Computed values

crystal, space group, system, expt., functional, result
johachidolite (AlCaB3O7), -, -, -, r²SCAN, "phonon thermal conductivity κph in the direction where it is highest, from the Boltzmann equation with r2SCAN at room temperature 10.96 W/(m K)"
rock-salt lutetium monosulfide, "Fm-3m, cubic", -, -, r²SCAN, transport spin polarization (negative if minority spins dominate) 0.00 %; lowest Drude plasma frequency in any crystal direction 7.37 eV; max. eigenvalue of the ωp tensor 7.37 eV; ρλ figure of merit 9.4 10⁻¹⁶ Ω m²; resistivity–mean free path product along the most favorable axis 9.4 10⁻¹⁶ Ω m²; ρλ along the worst axis 9.4 10⁻¹⁶ Ω m²
hexagonal Hf2BAs (0001), "P6_3/mmc, hexagonal", -, -, r²SCAN, vacuum work function 5.44 eV
triclinic Nb2LaBaO3N3, "P1, triclinic", -, -, HSE06, average volume per atom 13.7 Å3/atom
Ga2OF4, P-1, -, -, BSE on r²SCAN, linear dichroism in O K-edge XAS 3.02 Mb; redshift of the first oxygen K-edge peak from the conduction band onset by the Bethe-Salpeter equation -0.3 eV
orthorhombic GeAsTe, "Pnna, orthorhombic", "temperature: 600, bands: hse06, carriers: electrons, doping: 19", -, r²SCAN's bands fitted to HSE06's (with spin-orbit coupling), band gap used in the calculation (HSE06 with spin-orbit coupling) 1.05 eV
orthorhombic Mo4C15O4N3Cl8, "Amm2, orthorhombic", -, -, r²SCAN+rVV10, mass density 3.33 g/cm³; energy relative to the most stable decomposition products 109 meV per atom; E_coh per atom 5.80 eV atom⁻¹; total density of states (TDOS) at EF 0.30 per eV per atom
Li3MgHf12N16, Amm2, -, -, r²SCAN, mass density 11.23 g/cm³; energy relative to the most stable decomposition products 1 meV per atom; E_coh per atom 6.81 eV atom⁻¹; total density of states (TDOS) at EF 0.12 per eV per atom
rhombohedral BeZr2BC2, "R-3m, rhombohedral", -, -, r²SCAN, average volume per atom 10.9 Å3/atom
rhombohedral Ni7O10Se, "R-3m, rhombohedral", -, -, r²SCAN+U, bulk modulus 154 GPa
rhombohedral HfP2S6, "R3, rhombohedral", -, -, DD-r²SCANH with spin-orbit coupling, calculated Eg 3.27 eV
rhombohedral Ni6Mg4Ge2AsO16, "R3m, rhombohedral", -, -, r²SCAN, lowest optical phonon frequency at Γ 115 cm⁻¹; highest zone-centre vibrational wavenumber excluding the longitudinal-optical (LO) shift 740 cm⁻¹
orthorhombic V2B3, "Cmcm, orthorhombic", -, volume = 8.41 Å³/atom (diffraction), r²SCAN, average volume per atom 8.2 Å3/atom
Sn7GeO16, Immm, -, -, r²SCAN, "a-axis lattice thermal conductivity at room temperature (r2SCAN, phonon BTE) 25.33 W/(m K); lattice thermal conductivity along the b axis at room temperature (BTE, r2SCAN) 24.61 W/(m K); phonon thermal conductivity along the c axis at room temperature from r2SCAN Boltzmann transport calculations 28.89 W/(m K); Λ at κ_cum/κL = 0.5 (r2SCAN phonon BTE, 300 K) 75.3 nm; r2SCAN-BTE orientationally averaged lattice thermal conductivity at room temperature in the isotopically pure limit 27.31 W/(m K); 4ph scattering rate Γ_4ph normalised by the total rate for heat-carrying modes at room temperature (BTE with r2SCAN force constants) 3.7 %"
triclinic V2CuCa2KO8, "P-1, triclinic", -, -, HSE06, average volume per atom 16.8 Å3/atom
Ta2Nb4PtAl, Pmmm, (102) surface, -, r²SCAN, vacuum work function 4.22 eV
cubic Ni3K4Si12P8, "Pm-3n, cubic", -, -, a fit to the RPA's screening (on r²SCAN's bands), range-separation parameter μ 1.24 Å⁻¹
rhombohedral ZnB3As3Se, "R3m, rhombohedral", temperature: 300, -, r²SCAN, phonon thermal conductivity along the c axis at room temperature from r2SCAN Boltzmann transport calculations 27.85 W/(m K)
KGeB3, R-3m, -, -, DD-r²SCANH with spin-orbit coupling, calculated Eg 3.29 eV
Cs4MgBi2, R-3m, -, -, r²SCAN, shear modulus G 4 GPa; Young's modulus E 10 GPa
orthorhombic BeSiB2O6 (102), "Fdd2, orthorhombic", -, -, r²SCAN, specific surface energy 1.08 J m⁻²
Mg3Ge2Te6, P-31c, temperature: 300, -, Boltzmann equation in r²SCAN, "orientation-averaged phonon thermal conductivity at room temperature from r²SCAN Boltzmann transport calculations 1.31 W/(m K); smallest principal value of the lattice thermal conductivity tensor at room temperature from the Boltzmann transport equation with r²SCAN 0.86 W/(m K); ratio of κL in the most conductive direction to that in the least conductive at room temperature (Boltzmann transport, r²SCAN) 1.79; mean relative phonon linewidth at room temperature (r2SCAN) 3.5 %; wave-like tunneling fraction of the lattice thermal conductivity at room temperature calculated with r2SCAN 13 %"
trigonal GaSiCN (11-20), "P3m1, trigonal", -, -, r²SCAN, specific surface energy 2.34 J m⁻²
rhombohedral ZnSi8S, "R3m, rhombohedral", -, -, evGW0, calculated Eg 1.25 eV